Al [Ia$\bar{3}$] was studied in PBEsol, where its volume equals 23.1 Å³ per atom. In the lab, Al (Fm-3m) shows a volume of 16.41 Å³/atom (diffraction). WSBr$_{4}$ [P$\bar{1}$] (at 0.5 GPa) was studied in rev-vdW-DF2, where its electron effective mass equals 2.42 electron masses. Within r2SCAN, CdAu$_{2}$SiSe$_{4}$ [I$\bar{4}$2m] is found to have a calculated band gap of 0.00 eV. Within GFN1-xTB (tight binding), Si$_{3}$Ge$_{5}$ [R3m] is found to have a volume of 23.3 Å³ per atom. Within AM05, ScYLa$_{2}$O$_{6}$ [P$\bar{6}$m2] is found to have a volume of 19.4 Å³ per atom. Within HSE06, Cs2PbTe2 [Ibam] (-2.4% biaxial strain in the (001) plane) (remark: doubtful) is found to have a hole mass (harmonic mean over directions) of 0.975 m_e. Within PBEsol, ZnAu$_{6}$Nb [P4/mmm] (remark: without LO-TO splitting) is found to have a highest zone-center phonon of 162 cm⁻¹. Within PBEsol, Co$_{7}$Mn [Fm$\bar{3}$m] is found to have a volume of 10.4 Å³ per atom. Hg$_{6}$Mg$_{2}$Sr [Immm] (+2.4% biaxial strain in the (001) plane) was studied in PET-OMAD-S (machine-learned potential) (remark: doubtful: it relaxed to a cell whose proportions differ from the given one's by over 8%), where its volume equals 24.2 Å³ per atom. As2Se3 [C2/m] (+2% uniaxial strain along [010], other dimensions held) was studied in PET-OMAD-S+D3(BJ) (machine-learned potential), where its energy relative to the unstrained cell equals 2.541 meV/atom and its uniaxial stress, positive in tension equals 1.896 GPa. In2AlP3 [C2/m] was studied in PBEsol, where its formation energy equals -0.05 eV per atom. HCl [I4mm] (at 1.5 GPa) was studied in PET-OMAD-S (machine-learned potential) (remark: doubtful: it includes the strain energy of another functional's geometry), where its enthalpy relative to the Pnma structure equals 53.79 meV/atom. Within PBEsol, Sn$_{6}$NO [R$\bar{3}$] is found to have a formation energy of 0.04 eV per atom. Within PBEsol, Fe$_{3}$B$_{2}$ [P4/mbm] (at 6 GPa) is found to have a density of states within about 0.2 eV of the Fermi level of 0.824 states/eV per atom, a spin polarisation near the Fermi level of -26.37 % and a largest spin moment on one atom of 1.745 μB. Within r2SCAN, AlGaZr$_{6}$ [P$\bar{6}$m2] is found to have a density of states within about 0.2 eV of the Fermi level of 0.795 states/eV per atom. MgMnRu2 [R-3m] was studied in HSEsol, where its density of states within about 0.4 eV of the Fermi level equals 0.622 states/eV per atom, its spin polarisation near the Fermi level equals -21.87 % and its largest spin moment on one atom equals 3.935 μB. Within r2SCAN, LuCoAl2 [Cmcm] (remark: without LO-TO splitting) is found to have a highest zone-center phonon of 358 cm⁻¹. Be2SbN3 [Cmc21] was studied in PBEsol, where its volume equals 9.6 Å³ per atom. Within LDA, SnCoMg$_{2}$ [P6$_{3}$/mmc] (+1% biaxial strain in the (0001) plane) is found to have a density of states within about 0.2 eV of the Fermi level of 0.607 states/eV per atom. Within r2SCAN, Sn$_{3}$Si$_{2}$GeN$_{8}$ [Cm] (at 2.5 GPa) is found to have an electron effective mass of 0.26 electron masses. Within BEEF-vdW, CdMnPbF$_{6}$ [P312] is found to have an electron effective mass of 0.68 electron masses. Within r2SCAN, W$_{3}$Ta$_{5}$ [P4/mmm] (-1.6% uniaxial strain along [001]) is found to have a lattice constant a of 3.268 Å, a lattice constant c of 12.82 Å, a density of 17.66 g/cm³, a mean distance to the nearest neighbour of 2.781 Å, a shortest distance from Ta to its first shell of neighbours of 2.769 Å and a longest distance from Ta to its first shell of neighbours of 3.279 Å. Within r2SCAN, spinel CoFe2O4 [Fd-3m] (at 6 GPa) (remark: doubtful: two programs disagree under PBEsol) is found to have a magnetic moment of 1.86 μB per atom. In the lab, CoFe2O4 (spinel, Fd-3m) at ambient pressure shows a saturation moment per atom of 0.529 μB. Within vdW-DF-C09, MnMoBr$_{5}$ [C2/c] is found to have a magnetic moment of 0.29 μB per atom.